| Crystal | Symmetry | System | experiment | Functional | Calculated band gap [eV] |
|---|---|---|---|---|---|
| HgCu₂SiTeS₃ | Cm | - | - | HSE06 hybrid DFT | 1.2 |
| HgYCsSe₃ | Cmcm | start: r²SCAN | band gap = 2.54 eV (orthorhombic, single crystal, (001) face, measured on (001) crystal face) | GW (G0W0 from r2SCAN) | 2.8 |
| cadmium germanium nitride (CdGeN₂) | Pna2₁ | - | - | HSE06 hybrid DFT | 2.3 |
| Ga₃TcN₂₀O₅₆ | I4̄ | - | - | HSE06 hybrid DFT | 1.6 |
| Ti3Se4 | P63/m | - | Ti3Se4 (C2/m): band gap = 0 eV (metallic, no gap) | DFT (PBEsol) | 0.0 |
| VNb₁₂Bi₃O₃₆ | P1 | - | - | HSE06 hybrid DFT | 3.2 |
| indium vanadate (InVO₄) | Cmcm | - | - | PBE0 | 5.6 |
| SiN₂ | Pa3̄ | - | - | HSE06 hybrid DFT | 6.7 |